DFT results

We ran DFT-PBEsol on Li$_{3}$O$_{16}$Ti$_{8}$ [#115] (+1.5% [001] uniaxial strain) and found that its a is 5.880 Å, its c-axis lattice parameter is 8.478 Å, its D$_{calc}$ is 3.737 g/cm3, its mean NN distance is 1.968 Å, its shortest Ti–neighbor distance in the first coordination shell is 1.943 Å and its first-shell Ti bond distance (max.) is 2.022 Å.

When Fe$_{3}$InO$_{6}$ [#146] ((0001) in-plane biaxial strain of +3%) is calculated with DFT-PBEsol, the (0001) out-of-plane strain is -2.990 %.

When TaVS5 [Pmm2] (+1.5% shear strain between [100] and [010]) is calculated with PBE+D3(BJ), the electronic density of states near the Fermi level (within about 0.2 eV) is 0.269 states/eV per atom, the strain energy is 0.325 meV/atom and the shear stress is 0.292 GPa.

We ran CHGNet 0.3.0 (machine-learned potential) on CuGaS$_{2}$ [#123] (+3% [001] uniaxial strain) (remark: without LO-TO splitting) and found that its highest Γ-point phonon frequency is 173 cm^-1. Experiment gives unstrained CuGaS2 (chalcopyrite, I-42d) a highest zone-centre phonon of 372 cm⁻¹ (Raman spectroscopy).

We ran SevenNet-l3i5 (machine-learned potential) on AuC$_{2}$GaMn$_{6}$ [#123] ((100) in-plane biaxial strain of -0.5%) and found that its volume is 11.9 A^3/atom.

When Fe$_{4}$N [#221] is calculated with MACE-MPA-0 (machine-learned potential), the ΔE$_{f}$ is -0.06 eV per atom. As measured, Fe4N (Pm-3m) has a formation enthalpy of -2.55 kcal/mol (298 K).

We ran vdW-DF-cx on CCrTaW [#164] (+1.2% [0001] uniaxial strain) and found that its electronic density of states near the Fermi level (within about 0.2 eV) is 0.829 states/eV per atom.

When LuTaO4 [P21/c] is calculated with DFT-PBEsol, the theoretical minimum direct band gap is 3.673 eV.